Simulation summary

r²SCAN gives orthorhombic Ta₅Zr₂TiSi₄ [Cmm2, #35] (-3% uniaxial strain along [010]) (remark: doubtful) a strain energy per atom of 14.72 meV per atom.
GGA-PBE gives trigonal Ga₃PAs₂ [P3m1, #156] a v_t (polycrystal) of 3.041 km/s and a Debye temperature Θ_D from the average sound velocity of 354.1 K.
When unstrained HgS (P3121) is measured, the highest zone-centre phonon is 342 cm⁻¹ (Raman and infrared spectroscopy). PET-MAD-S 1.6 (machine-learned potential) predicts that hexagonal HgS [P6₃mc, #186] (+2.25% biaxial strain in the (0001) plane, other dimensions held) (remark: without LO-TO splitting) has a maximum zone-center phonon frequency (no LO-TO splitting) of 260 cm-1.
Experiment gives Zn3MgO4 (alloy, P63mc) a band gap of 3.83 eV (film, optical absorption). HSE06+D3(BJ) gives monoclinic Zn₃MgO₄ [Cm, #8] a theoretical bandgap of 2.94 eV.